First-principles data

Calculations on CdZnTe2 [R3m] with DFT-PBEsol yield a lowest optical phonon at the zone centre (negative if imaginary) of 33.78 cm⁻¹. With DFT-PBEsol, we obtain for Ca₂Pb₃Sn₃ [P4̄m2] (-1.5% biaxial strain parallel to (001)) (remark: doubtful) a density of states within about 0.2 eV of the Fermi level of 0.445 states/eV per atom. With PET-MAD-S 1.6 (machine-learned potential), we obtain for Ba₃CdF₈ [Pm3̄m] a formation energy of -3.7 eV per atom. With PBEsol+D3, we obtain for ordered Mg₀.₂₅Zn₀.₇₅O [P3m1] (+0.8% biaxial strain parallel to (0001)) a hole mass (harmonic mean over directions) of 0.652 m_e, an energy relative to the unstrained cell of 0.911 meV/atom and a mean in-plane stress, positive in tension of 1.443 GPa. With rVV10, we obtain for InB₂N₃ [Fmm2] a lowest optical phonon at the zone centre (negative if imaginary) of -80.84 cm⁻¹. Calculations on Mn₂CoNi [Pmmm] (P = 4 GPa) with PW91 yield a density of states within about 0.4 eV of the Fermi level of 1.264 states/eV per atom and a largest spin moment on one atom of 2.304 μB. With PBE+SOC, we obtain for In5Sn [R32] (+2% biaxial strain in the (0001) plane) (remark: doubtful) an energy relative to the unstrained cell of 2.260 meV/atom. With DFT-HSE06, we obtain for CaVAsO₆ [Cm] a calculated band gap of 3.9 eV. Calculations on DyFe₆Au₂Ga₄ [Immm] with DFT-PBE yield a volume of 15 Å³ per atom. With PET-OMat-S (machine-learned potential), we obtain for Al₆PNAs₄ [Pmm2] a shear modulus (Hill average) of 41.30 GPa, a Young's modulus (Hill average) of 105.1 GPa, a Poisson's ratio (Hill average) of 0.272, a longitudinal speed of sound in a polycrystal of 6.194 km/s, a transverse speed of sound in a polycrystal of 3.466 km/s and an elastic Debye temperature of 420.4 K. Calculations on CuZn2InSe4 [I-42m] with DFT-PBE yield a lattice constant a of 5.797 Å, a lattice constant c of 11.62 Å, a density of 5.316 g/cm³ and a mean distance to the nearest neighbour of 2.474 Å. With AM05, we obtain for Ag₃BiSe₃ [R3c] (remark: doubtful: it includes the strain energy of another functional's geometry) a formation energy of -0.1 eV per atom. As measured, unstrained OsSb2 (Pnnm) has a volume of 21.26 Å³/atom (diffraction). Calculations on marcasite-type OsSb₂ (+1% uniaxial strain parallel to [100]) with DFT-PBEsol yield a volume of 21 Å³ per atom. Calculations on ordered Hf₀.₂₅Ti₀.₇₅O₂ [Cm] with PET-MAD-S 1.6+D3(BJ) (machine-learned potential) yield a volume of 12 Å³ per atom. Calculations on SeF₄ [P2₁2₁2₁] with DFT (LDA) (remark: doubtful) yield a mean electron effective mass of 2.78 electron masses. With DFT-PBE, we obtain for ordered Ga₀.₅Al₀.₅P [R3m] a hole mass (harmonic mean over directions) of 0.260 m_e.